DFT results

PBE0 run on 1T-HfTe₂ (P-3m1) finished: calculated minimum direct band gap = 1.72 eV
DFT-r2SCAN run on BaZnF₄ (Cmc2₁) finished: cell volume per atom = 14.8 Å3/atom [experiment: volume = 14.81 Å³/atom (100 K, diffraction)]
HSE06+D3 run on Sm₂Mn₃Sb₄S₁₂ (C2/m) (remark: D3 may have made this false) finished: a = 19.552 angstrom, unit-cell edge length b = 3.805 angstrom, unit-cell parameter c = 14.607 angstrom, β = 126.86 degrees
DFT-PBE run on Sb₂O₃ (Fd-3m) finished: a = 11.573 angstrom [experiment: a = 11.06 Å (senarmontite)]
r2SCAN+rVV10 run on La₅Si₃ (I4/mcm) finished: La spin moment = 0.34 μ_B
DFT-r2SCAN run on stannite Cu₂ZnGeSe₄ finished: calculated energy band gap = 0.07 eV [experiment: Cu2ZnGeSe4 (phase not stated): band gap = 1.63 eV (direct)]
B3LYP run on BaSn5 (P6/mmm) finished: a = 5.492 angstrom, unit-cell parameter c = 7.405 angstrom [experiment: a = 5.368, c = 7.097 Å (hexagonal, AlB2-derived variant, 300 K, powder x-ray diffraction with Si internal standard)]
PBE+D3 run on BaGa₂Ge₂O₈ (P2₁/c) finished: ε_∞ = 3.10
r2SCAN with independent particles and HSE06's gap, at 589 nm run on Bi₂ZnB₂O₇ (Pba2), on the r2SCAN structure finished: refractive index (RI) = 2.09, birefringence = 0.0429
BLYP run on fluorite CdF2 (Fm-3m) finished: a = 5.533 angstrom [experiment: a = 5.388 Å]
B3LYP run on Ag8GeS6 (Pna21) (remark: it relaxed far from the starting structure) finished: cell volume per atom = 22.5 Å3/atom [experiment: volume = 19.99 Å³/atom (diffraction)]
DFT-HSE06 run on alpha-MoO₃ (remark: it relaxed far from the starting structure; without LO-TO splitting) finished: highest Γ-point phonon frequency = 1103 cm-1 [experiment: highest zone-centre phonon = 994 cm⁻¹ (orthorhombic alpha, powder, micro-Raman)]
DFT-PBE run on Mg7Si4O14(OH)2 (C2) finished: polycrystalline shear modulus G = 82.7 GPa, aggregate Young's modulus = 204 GPa, Poisson coefficient ν in the isotropic approximation = 0.235
BEEF-vdW run on PbO-type FeSe finished: formation enthalpy = -0.28 eV atom⁻¹ [experiment: formation enthalpy = -69 kJ/mol (298 K)]
AM05 run on Sc₅Pb₃ (P6₃/mcm) finished: total magnetic moment per atom = 0.00 μ_B/atom
revPBE+D3 run on inverse spinel NiFe2O4 (Imma) (remark: D3 may have made this false) finished: a = 5.871 angstrom, unit-cell edge length b = 5.911 angstrom, unit-cell parameter c = 8.257 angstrom
r2SCAN+D3 run on YBCO (Ba2YCu3O7) finished: Cu spin moment = 0.40 μ_B
MS2 run on Co₂B (I4/mcm) finished: cell volume per atom = 8.6 Å3/atom [experiment: volume = 8.85 Å³/atom (diffraction)]
DFT-HSE06 run on Pb₇O₄(BO₃)Br₃ (C2/c) finished: formation enthalpy = -1.31 eV atom⁻¹
DFT-PBEsol run on β-MnS finished: calculated minimum direct band gap = 1.02 eV
r2SCAN+D4 run on ZrSnS₃ (Pnma) finished: formation enthalpy = -1.30 eV atom⁻¹
rVV10 run on blythite (Mn₅Si₃O₁₂) (remark: in the listed cell's axes, as a mean over any domains of the calculated I4_1/acd structure) finished: C11 = 218 GPa, C12 = 107 GPa, C13 = 107 GPa, C33 = 218 GPa, C44 = 46.4 GPa, C66 = 46.4 GPa
rVV10 run on inverse spinel Fe₂TiO₄ (Imma) finished: total magnetic moment per atom = 0.02 μ_B/atom [experiment: Fe2TiO4 (spinel, Fd-3m): saturation moment per atom = 0.0514 μB]
OFR2 run on VAu₂ (Cmcm) finished: cell volume per atom = 16.2 Å3/atom [experiment: volume = 15.93 Å³/atom (diffraction)]
DFT-r2SCAN run on SbSeI (Pnma) finished: cell volume per atom = 34.0 Å3/atom [experiment: volume = 31.15 Å³/atom (diffraction)]
r2SCAN with independent particles and HSE06's gap, where absorption reaches 1 per μm run on FeSi-type OsSi (P2₁3), on the r2SCAN structure (remark: by direct transitions alone, 0.05 eV above the indirect gap) finished: calculated E_g,opt = 1.19 eV [experiment: band gap = 0.34 eV (cubic FeSi type, 300 K)]
r2SCAN+D3 run on Ni2HfGa (Fm-3m) finished: total magnetic moment per atom = 0.00 μ_B/atom
r2SCANh run on KV2O4(IO3)3 (Ima2), on the r2SCAN structure finished: calculated energy band gap = 2.57 eV
DFT-r2SCAN run on ScNi₂ (Fd-3m) finished: cohesive energy E_coh = 4.92 eV atom⁻¹
AM05 run on spinel ZnCr2S4 (Fd-3m) finished: Cr spin moment = 2.54 μ_B
B3LYP run on rock-salt SrSe (Fm-3m) finished: polycrystalline shear modulus G = 27.8 GPa, aggregate Young's modulus = 67.9 GPa, Poisson coefficient ν in the isotropic approximation = 0.223, C11 = 89.4 GPa, C12 = 16.5 GPa, C13 = 16.5 GPa
r2SCAN+D4 run on alpha-MgH₂ (P4₂/mnm) finished: a = 4.464 angstrom, unit-cell parameter c = 2.990 angstrom [experiment: a = 4.52, c = 3.025 Å (β, rutile type)]